In the lab, LaWN3 (R3c) shows a smallest direct gap of 2.2 eV (powder) and a band gap of 1.2 eV (powder). Calculations on LaWN3 (C2/c) with HSE06 yield a calculated direct band gap of 3.45 eV, a calculated energy gap including spin-orbit interaction of 3.39 eV and a calculated direct gap E_g,dir with spin-orbit coupling included of 3.42 eV.

Calculations on Cu2NiBS4 (I-4) with HSE06 yield a calculated direct band gap of 0.50 eV.

As measured, Zn(IO3)2 (P21) has a band gap of 3.9 eV (powder, optical absorption edge). Calculations on Zn(IO3)2 (P21) with HSE06 yield a calculated direct band gap of 4.79 eV, a calculated energy gap including spin-orbit interaction of 4.70 eV and a calculated direct gap E_g,dir with spin-orbit coupling included of 4.72 eV.

Calculations on monoclinic lanthanum orthotantalate (P2₁/c, #14) with HSE06 yield a calculated direct band gap of 5.16 eV, a calculated energy gap including spin-orbit interaction of 5.01 eV and a calculated direct gap E_g,dir with spin-orbit coupling included of 5.11 eV.

Calculations on CeO₃Rb₂ (C2/m, #12) with HSE06 yield a calculated direct band gap of 4.03 eV and a calculated energy gap including spin-orbit interaction of 3.94 eV.

With HSE06, we obtain for PaPtRbTe₃ (Cmcm, #63) a calculated direct band gap of 0.95 eV, a calculated energy gap including spin-orbit interaction of 0.87 eV and a calculated direct gap E_g,dir with spin-orbit coupling included of 0.96 eV.

Calculations on CaMnO₂ (P4/mmm, #123) with HSE06 yield a calculated direct band gap of 3.95 eV.

With HSE06, we obtain for apatite-type strontium chlorovanadate a calculated direct band gap of 5.64 eV and a calculated energy gap including spin-orbit interaction of 5.58 eV.

With HSE06, we obtain for B₂CaS₄ (Cc, #9) a calculated direct band gap of 3.84 eV and a calculated energy gap including spin-orbit interaction of 3.55 eV.

Calculations on Cd₃O₆Pu (R3̄, #148) with HSE06 yield a calculated direct band gap of 2.52 eV.

Calculations on Ba₃MnO₉Sb₂ (P3̄m1, #164) with r2SCAN+U yield a calculated direct band gap of 0.26 eV and a calculated energy gap including spin-orbit interaction of 0.06 eV.

Calculations on AlMoO₆V (P4₂nm, #102) with HSE06 yield a calculated direct band gap of 1.81 eV.

Calculations on potassium pyrosulphate (C2/c, #15) with GW (G0W0@r2SCAN) yield a calculated direct band gap of 9.58 eV, a QP weight at the VBM of 0.82 and a Z_CBM of 0.87.

With HSE06, we obtain for CsK2FeH6 (I4/mmm) a calculated direct band gap of 3.08 eV.

With HSE06, we obtain for AlBNi₂O₅ (Pbam, #55) a calculated direct band gap of 4.81 eV.

With HSE06, we obtain for FeIK₂O₆ (Fm3̄m, #225) a calculated direct band gap of 2.36 eV and a calculated energy gap including spin-orbit interaction of 2.32 eV.